Calculated properties

orthorhombic GaSbO4 [Cmmm] by r2SCAN → calculated density 6.56 g/cm³, ΔE vs. competing phases -99 meV/atom, cohesive energy Ec 4.59 eV/atom; vs measured: GaSbO4 (tetragonal, P42/mnm): density 6.54 g/cm³ (powder, experimental density)
rhombohedral As2Te2S [R-3m], zinc interstitial (Zn_i) by r²SCAN+rVV10, against HSE06's band edges (remark: relaxed again to a volume 8% larger than its try's) → donor level below the CBM 0.42 eV, distance of the deepest charge transition level from the closer band edge 0.42 eV
LaZn3As3 [Pnma] by r²SCANh → atomic volume 21.4 Å³/atom; vs measured: volume 21.41 Å³/atom (296 K, diffraction)
Y3Tl [P63/mmc] by r2SCAN → bulk modulus 51 GPa
orthorhombic MoRuP, (2 1 0)-oriented surface by r2SCAN → energy of adsorption of H2O (r²SCAN meta-GGA) -0.91 eV, energy of adsorption of NH3 (r²SCAN meta-GGA) -1.31 eV, adsorption energy of H2O relative to that of NH3 at the r²SCAN level 0.406 eV
monoclinic HgCd2Te3 [Cc] by r²SCAN+rVV10 → calculated density 6.46 g/cm³, ΔE vs. competing phases 4 meV/atom, cohesive energy Ec 2.21 eV/atom
perovskite-type DyRh3B by r2SCAN → atomic volume 14.5 Å³/atom; vs measured: volume 14.48 Å³/atom (diffraction)
rhombohedral Li5Sn2 [R-3m] by r2SCAN → calculated energy gap 0.00 eV
orthorhombic Nb3Be2B2 [Immm] by PBEsol → bulk modulus 232 GPa
Ba2ZnSb2 [Ibam] by r²SCAN+rVV10 (remark: another defect is cheaper) → energy cost of the most favourable interchange of two atoms of different species 3.41 eV
Sr3Al2O6 [I4/mmm] by G0W0 with the Bethe-Salpeter equation (from r²SCAN) (remark: estimated for the indirect exciton, with the direct one at 3.92 eV) → calculated Eg^opt (G0W0+BSE) 3.73 eV; vs measured: Sr3Al2O6 (Pa-3): band gap 6.3 eV
rhombohedral Fe6CoGe [R-3m], (0001)-oriented surface by RPBE → RPBE adsorption energy of N -0.51 eV
tetragonal Cu3Au4 [I4/mmm], (0 0 1)-oriented surface by r2SCAN → E_surf 0.99 J/m²
half-Heusler MgPdSb [F-43m], (211) surface by r²SCAN+rVV10 → E_surf 1.19 J/m²
Sr5La6Nb4O24 [C2/c] by HSE06 → calculated min. direct gap 4.79 eV, calculated SOC-corrected band gap 4.78 eV, calculated density 6.02 g/cm³, ΔE vs. competing phases 18 meV/atom
monoclinic LaSc11Al12N24 [Pm] by HSE06 → atomic volume 12.4 Å³/atom
tetragonal HgZnSiS4 [I-4] by r2SCAN → shear modulus G 21 GPa, elastic modulus (E) 54 GPa
BaV4O8 [C2/m] by HSE06 (remark: the magnetic order is undecided) → maximum on-site magnetic moment 1.49 Bohr magnetons, net magnetization 0.37 T
Cu2B2TeS3 [C2] by r2SCAN → calculated density 4.90 g/cm³, ΔE vs. competing phases 119 meV/atom, cohesive energy Ec 4.15 eV/atom
orthorhombic Mg15Hf48AuN16 [Fmm2] by r2SCAN → magnetic moment 0.00 μB/atom
triclinic Cu8Ti15RuO40 [P1] by HSE06 → calculated energy gap 2.19 eV
monoclinic La12BiSb3O28 [C2/m] by r²SCANh → calculated energy gap 3.50 eV
tetragonal NiPd5 [P4/mmm] by r2SCAN → atomic volume 14.3 Å³/atom
rhombohedral RaSrO2 [R-3m] by r2SCAN → bulk modulus 78 GPa